Computed values

r2SCAN predicts that GeN4Si2 [P1] has a theoretical largest eigenvalue gap in the neighborhood of the Fermi level of 4.111 eV and a theoretical occupied-unoccupied gap of 4.111 eV.
PBE predicts that an oxygen atom occupying a nitrogen lattice site (site 3 of 4) in α-N4Si3 (1 in 16) has a theoretical largest eigenvalue gap in the neighborhood of the Fermi level of 2.574 eV and a theoretical occupied-unoccupied gap of 0.000 eV. When undoped N4Si3 (P31c) is measured, the optical gap is 5.6 eV (powder, diffuse reflectance edge).
HSE06+D3(BJ) predicts that a neutral sulfur vacancy defect in ordered AlSe0.75S0.25 [P3m1] (32-atom cell) has a theoretical largest eigenvalue gap in the neighborhood of the Fermi level of 1.170 eV and a theoretical occupied-unoccupied gap of 1.170 eV.
PBEsol predicts that a tin atom occupying a scandium lattice site in calcite-type BO3Sc (12.5% Sn) has a theoretical largest eigenvalue gap in the neighborhood of the Fermi level of 2.636 eV and a theoretical occupied-unoccupied gap of 0.000 eV.
r2SCAN predicts that a neutral tellurium vacancy defect (next to 2 Bi and 1 Sb) in a sheet of BiSbSeTe2 (20-atom cell) has a theoretical largest eigenvalue gap in the neighborhood of the Fermi level of 0.713 eV and a theoretical occupied-unoccupied gap of 0.713 eV.
LDA gives a phosphorus atom occupying a selenium lattice site (site 2 of 2) in AlSe [P-6m2] (1 in 16) a theoretical largest eigenvalue gap in the neighborhood of the Fermi level of 0.620 eV and a theoretical occupied-unoccupied gap of 0.000 eV.
B3LYP predicts that a neutral oxygen vacancy defect (next to 1 Hf and 2 Ti) in GeHfO8Ti2 [P2/m] (24-atom cell) has a theoretical largest eigenvalue gap in the neighborhood of the Fermi level of 1.953 eV, a theoretical occupied-unoccupied gap of 1.554 eV, a total magnetization of the cell of 0.000 μB and a highest spin magnetic moment among all atomic sites of 0.448 μB.
HSE06@PBE gives a neutral oxygen vacancy defect in ordered Mg0.5Zn0.5O [R-3m] (28-atom cell) a theoretical largest eigenvalue gap in the neighborhood of the Fermi level of 3.554 eV and a theoretical occupied-unoccupied gap of 3.554 eV. In experiments on Mg0.5Zn0.5O (alloy), the band gap is 4.5 eV (film).
LDA predicts that an indium atom occupying a zinc lattice site in ilmenite-type GeO3Zn [R-3] (1 in 8) has a theoretical largest eigenvalue gap in the neighborhood of the Fermi level of 1.599 eV and a theoretical occupied-unoccupied gap of 0.000 eV.
PBE0 gives C substituting for N in GaAlN2 [R-3m] (7.14% C) (remark: doubtful: the moment doesn't fit the electron count, so bands are partly filled on this k-mesh) a theoretical largest eigenvalue gap in the neighborhood of the Fermi level of 2.796 eV, a theoretical occupied-unoccupied gap of 0.000 eV, a total magnetization of the cell of 0.749 μB and a highest spin magnetic moment among all atomic sites of 0.147 μB.
SCAN gives a bismuth atom occupying a palladium lattice site in Cl4K2Pd [P4/mmm] (1 in 4) a theoretical largest eigenvalue gap in the neighborhood of the Fermi level of 1.917 eV and a theoretical occupied-unoccupied gap of 0.000 eV. When undoped Cl4K2Pd (P4/mmm) is measured, the optical gap is 1.83 eV (single crystal, 8 K, optical absorption).
LAK predicts that Zn substituting for In in ScInO3 [R3c] (1 in 8) has a theoretical largest eigenvalue gap in the neighborhood of the Fermi level of 3.660 eV and a theoretical occupied-unoccupied gap of 0.000 eV.
HSE06@PBE gives the neutral tellurium self-interstitial in B1 CaTe (32-atom cell) (remark: doubtful: the step to a band edge, which was taken from another method's bands, may not hold here) a theoretical largest eigenvalue gap in the neighborhood of the Fermi level of 2.255 eV and a theoretical occupied-unoccupied gap of 2.255 eV. Experiment gives undoped CaTe (Fm-3m) an optical gap of 4.1 eV.
r2SCAN+rVV10 predicts that a neutral boron vacancy defect (site 2 of 2) in BN [P-6m2] (36-atom cell) has a theoretical largest eigenvalue gap in the neighborhood of the Fermi level of 2.291 eV and a theoretical occupied-unoccupied gap of 0.000 eV. Experimentally, undoped BN (P-6m2) has an optical gap of 6.04 eV (deep-UV cryogenic micro-photoluminescence of the exciton).
HSE06+D3(BJ) predicts that an aluminum atom occupying a silicon lattice site (site 2 of 2) in ordered Ge1.5Si1.5N4 [C2] (1 in 6) has a theoretical largest eigenvalue gap in the neighborhood of the Fermi level of 4.030 eV, a theoretical occupied-unoccupied gap of 0.000 eV, a total magnetization of the cell of 1 μB and a highest spin magnetic moment among all atomic sites of 0.116 μB.
PBEsol gives a sodium atom occupying a strontium lattice site in orthorhombic O3SrZr [Pnma] (25% Na) a theoretical largest eigenvalue gap in the neighborhood of the Fermi level of 3.668 eV and a theoretical occupied-unoccupied gap of 0.000 eV.